Computed values

ScHf3Si4 in No. 6 / r2SCAN / volumetric mass density: 8.40 g/cc / energy above the convex hull of competing phases: 13 meV/atom / cohesive energy (E_coh): 6.07 eV per atom / density of states at the Fermi energy: 0.41 per eV per atom
Cd4Te3Se in Pmm2, As on Se's site / the study of a defect (r²SCAN+rVV10, against HSE06's band edges) / formation energy of the defect with the Fermi level at mid-gap, under growth conditions that favour it: 0.50 eV
TaS in No. 194 / r²SCAN+rVV10 / heat of formation: -0.84 eV per atom
Cu8Mn7SnO16 in No. 2 / r²SCAN+U (remark: the magnetic order is undecided) / maximum on-site magnetic moment: 3.81 Bohr magnetons / saturation magnetic polarisation Js: 0.15 T / magnitude of the spin polarization at the Fermi level: 100 % / magnetic energy difference ΔE = E_other − EFM (lowest-energy other order): -10 meV per magnetic atom
HfSi2O6(011) surface in No. 15 / r2SCAN / surface energy: 1.46 J/m2
half-Heusler CePtBi(100) surface / r2SCAN / surface energy: 0.91 J/m2
ordered ZnSe0.875S0.125 in No. 216 / HSE06 / theoretical band gap with SOC: 2.34 eV
Ag2Ta4O11 in No. 167 / HSE06 / theoretical minimum vertical gap between the valence and conduction bands: 4.22 eV / volumetric mass density: 9.00 g/cc / energy above the convex hull of competing phases: -18 meV/atom [observed: band gap = 3.9 eV (powder)]
CuSn2As3 in Imm2, no spin / r²SCAN+rVV10 / volumetric mass density: 5.76 g/cc / cohesive energy (E_coh): 3.47 eV per atom / density of states at the Fermi energy: 0.064 per eV per atom
Ti6ZnSn(210) surface in No. 200 / r2SCAN / workfunction: 4.00 eV
Li15Pb4 in No. 220 / r2SCAN / heat of formation: -0.37 eV per atom
Ba8As5Cl(112) surface in No. 82 / r²SCAN+rVV10 (remark: may be polar) / surface energy: 0.64 J/m2
TiS2 in P-3m1, (0001) surface / r2SCAN / ionization potential: 6.11 eV
post-perovskite NaIrO3 / r²SCAN+rVV10 / modulus of rigidity (G): 61 GPa / E-modulus: 155 GPa
Sc6Ga2N(111) surface in No. 225 / r2SCAN / surface energy: 1.27 J/m2
TiNbAs in No. 62 / r2SCAN / theoretical band gap: 0.00 eV
Fe5Ni4 in No. 139 / r2SCAN / modulus of rigidity (G): 66 GPa / E-modulus: 177 GPa
BeGa2S4 in No. 82 / r2SCAN / bulk modulus B: 60 GPa
Mn2Rh in No. 63 / r²SCAN+rVV10 / bulk modulus B: 141 GPa
La7Ag8IrO16 in No. 166 / B3LYP / net magnetic moment μ: 0.00 Bohr magnetons per atom
CaPbAl4O8 in No. 4 / r2SCAN / bulk modulus B: 86 GPa
LN-type ZnSnO3 / r²SCAN+rVV10 / heat of formation: -1.82 eV per atom
KCa2Si3O8(OH) in P-1 / TASK / theoretical TASK band gap indirectness (E_dir − Eg): 0.02 eV
BaMg6Zn2 in P4/mmm / r2SCAN / volumetric mass density: 3.12 g/cc / energy above the convex hull of competing phases: 28 meV/atom / cohesive energy (E_coh): 1.79 eV per atom / density of states at the Fermi energy: 0.49 per eV per atom